Calculated properties

* RuWO4 in P2/c: r2SCAN+rVV10 ρ_calc 8.99 g/cm³, cohesive energy (E_coh) 6.15 eV per atom, density of states at the Fermi level 0.175 per eV per atom
* TiCF7 in No. 3: r2SCAN+U+rVV10 ρ_calc 2.65 g/cm³, signed distance to the hull of all other phases (positive above) 32 meV per atom
* titania in No. 15: DD-r2SCANH theoretical energy band gap 6.43 eV; vs measured: TiO2 (phase not stated): band gap 3.0 eV (298 K)
* Ca4HfSi4O14·5H2O in No. 1: r2SCAN+rVV10 theoretical energy band gap 4.49 eV
* Li2MgO2 in I-42d: r²SCAN ρ_calc 2.27 g/cm³, cohesive energy (E_coh) 4.31 eV per atom
* La3Cr2N6 in No. 139, double counting: following, bands: pbesol, kelvin: 600: PBEsol+DMFT at 600 K magnetic-ion PDOS normalized to the total DOS at the poorer DMFT gap edge (0 when the gap is absent or determined by a wide band) 0.00 %
* CoIrO3 in No. 161: r2SCAN+U ρ_calc 9.45 g/cm³, signed distance to the hull of all other phases (positive above) 123 meV per atom, density of states at the Fermi level 0.25 per eV per atom
* ZnSnWSe5 in No. 1: r2SCAN+rVV10 formation energy -0.57 eV per atom
* silver antimonate in No. 227: r2SCANh theoretical energy band gap 1.93 eV; vs measured: band gap 2.3 eV (powder, spectroscopic ellipsometry)
* rock-salt indium(III) arsenide, no spin: r2SCAN+rVV10 formation energy -0.16 eV per atom; vs measured: InAs (F-43m): formation enthalpy -58.6 kJ/mol (298 K)
* Ti3V2N5 in No. 13: r²SCAN formation energy -1.67 eV per atom
* In5As4P in No. 82: r2SCAN+rVV10 ρ_calc 5.45 g/cm³, signed distance to the hull of all other phases (positive above) 1 meV per atom, cohesive energy (E_coh) 3.26 eV per atom
* LuRhO3 perovskite: r²SCAN magnetic moment per atom 0.00 μ_B/atom
* FePdPt in No. 99: r²SCAN (remark: the magnetic order is undecided) max. atomic moment 3.33 μB, volume magnetization μ_0M 1.06 T, unsigned degree of spin polarisation at E_F 54 %, ferromagnetic stabilization energy relative to the lowest competing magnetic order 1 meV per magnetic atom
* SnVO2 in No. 58: r2SCAN+U+rVV10 (remark: the magnetic order is undecided) magnetic moment per atom 0.49 μ_B/atom
* ScIn2O2 in No. 166: the learned potential PET-MAD, at its own relaxed structure and not DFT's V_0 (MLIP-relaxed structure) 17.14 Å3/atom, formation energy ΔE_f with structures relaxed and evaluated by a machine-learned interatomic potential -2.190 eV per atom, formation energy with respect to competing phases, with relaxations and energies from the same ML interatomic potential 57 meV per atom